Task: estimate the DFT (r2SCAN) result for CdH6IrK [F-43m].
Answer: mass density 5.52 g/cm^3 and E_compound − E_competing phases 138 meV atom⁻¹

Task: estimate the rev-vdW-DF2 result for I2Sn [Pmmn].
Answer: volume 41.5 Å³ per atom

Q: What does G₀W₀@r2SCAN give for GeTe [Imm2] (start: r²SCAN)?
A: The minimum direct G0W0 band gap (r2SCAN starting point) is 0.83 eV and the direct QP gap minus fundamental QP gap (G_0W_0 from r2SCAN) is 0.10 eV.

Task: estimate the DFT (r2SCAN) result for BaIn2Te4 [Cccm].
Answer: E_form -0.98 eV per atom

Q: What does r2SCAN+rVV10 give for ZnInGaSe4 [I-4] (remark: without LO-TO splitting)?
A: The highest phonon wavenumber at q = 0 (without LO–TO splitting) is 263 cm^-1.

Q: What does r2SCAN+rVV10 give for Lu2HfSe4 [Cmmm]?
A: The volume is 23.8 Å³ per atom.

Q: What does DFT (r2SCAN) give for F6LiLuZn [P312]?
A: The static k value is 8.5.

Q: What does r2SCAN, of the electrons alone, at long wavelengths give for Cl3Lu [Fm-3m]?
A: The birefringence Δn is 0.000 and the refractive index is 2.350.

Task: estimate the r2SCAN+D4 result for Nb2Mo2O11 [C2/m].
Answer: static k value 16.5

Task: estimate the r2SCAN+rVV10 result for CaF5Sn [P-1].
Answer: volume 13.7 Å³ per atom

Task: estimate the r2SCAN+D4 result for ClITe [P21/m].
Answer: E_form -0.31 eV per atom

Q: What does HSE06+D3 give for Br4GaH4N [I41/a]?
A: The computed band gap is 4.51 eV.

Q: What does r2SCAN+rVV10 give for Bi2CaMg2 [P-3m1]?
A: The total magnetic moment per atom is 0.00 μB/atom.

Q: What does DFT (r2SCAN) give for AgGeO4Rh [Pnma]?
A: The computed smallest direct band-gap energy Eg,dir is 1.54 eV.

Task: estimate the r2SCAN+rVV10, from the optical spectrum result for In2NbS2 [R3m].
Answer: plasma frequency of the conduction electrons 4.96 eV

Task: estimate the DFT-PBE result for Ba2LiPb2Y [P-4m2].
Answer: total magnetic moment per atom 0.00 μB/atom

Task: estimate the phonons alone in PBEsol, at 300 K, with spin-orbit coupling result for Li2PdAu [P4/mmm].
Answer: electron-phonon resistivity at 300 K (SOC included) 4.30 μΩ cm and electron λ_mfp (300 K, with SOC) 26.7 nm

Q: What does linear response in PBEsol give for Cu2TiZn [Fm-3m]?
A: The electron-phonon coupling constant λ is 0.24.

Task: estimate the DFT (r2SCAN) result for LiRh4Y [P63mc].
Answer: total magnetic moment per atom 0.00 μB/atom

Q: What does DFT-PBE give for CsTlPo4 [P4/mmm]?
A: The E_form is -0.33 eV per atom.

Task: estimate the at 0 K, r2SCAN result for AgGaSiSe4 [I-4].
Answer: largest clamped electro-optic coefficient 5.17 pm/V, maximum n³r (clamped) 86.6 pm/V and clamped n³r/ε in the optimal direction (ε parallel to the applied field) 9.38 pm/V

Q: What does r2SCAN+rVV10 give for YZnSbTe [P3m1]?
A: The E_form is -0.71 eV per atom.

Q: What does DFT (r2SCAN) give for PbBi2S4 [Pnma]?
A: The volume is 26.1 Å³ per atom.
Measurements on it find a volume of 24.86 Å³/atom (diffraction).

Task: estimate the evGW0 from PBE result for rock-salt CsF [Fm-3m].
Answer: minimum vertical QP gap in eigenvalue-only self-consistent GW with fixed W (evGW0) 9.89 eV